With GW (G₀W₀@PBE), we obtain for PbSnO₃ (lead metastannate) (space group P4mm, No. 99) a calculated bandgap energy of 2.06 eV. As measured, PbSnO3 (Fd-3m) has a band gap of 2.8 eV (powder, UV-vis diffuse reflectance).
Calculations on Ga2AlP3 (space group Cmc21) (Cmc21 order with 44% unlike pairs) with MACE-MPA-0 (machine-learned potential) yield a ΔHf of -0.49 eV per atom.
With DFT-PBEsol, we obtain for GeSi₃ (space group P3m1, No. 156) ((0001) biaxial strain, ε∥ = +2.4%, ε⊥ = 0) (remark: without LO-TO splitting) a highest-frequency Γ mode without LO–TO splitting of 462 cm⁻¹. Measurements on Si0.75Ge0.25 (diamond-type random alloy, Fd-3m) find a highest zone-centre phonon of 502 cm⁻¹ (film, 300 K, Raman scattering).
With DFT (LDA), we obtain for TaBiPb₂O₆ (space group P4/mmm, No. 123) a ΔHf of -1.80 eV per atom.
With PET-OMAD-S+D3(BJ) (machine-learned potential), we obtain for SiGe₅N₈ (space group Pm, No. 6) ((010) biaxial strain, ε∥ = -3%, ε⊥ = 0) an E(ε) − E(0) of 31.54 meV/atom and an average of the two in-plane principal stresses (tension taken as positive) of -14.25 GPa.
Calculations on InGa2As2Sb (space group Imm2) with DFT-r2SCAN yield an incompressibility of 57 GPa.
With DFT-PBEsol, we obtain for tetragonal PbTiO3 (space group P4mm) (remark: doubtful) a polycrystalline Poisson's ratio ν (Hill average) of 0.258 and a longitudinal sound speed in the polycrystalline material of 4.235 km s⁻¹. As measured, it has a Poisson's ratio of 0.2 (perovskite, ceramic, approximate).
With DFT-r2SCAN, we obtain for PbTiCSn (space group P3m1) a calculated bandgap energy of 0.00 eV.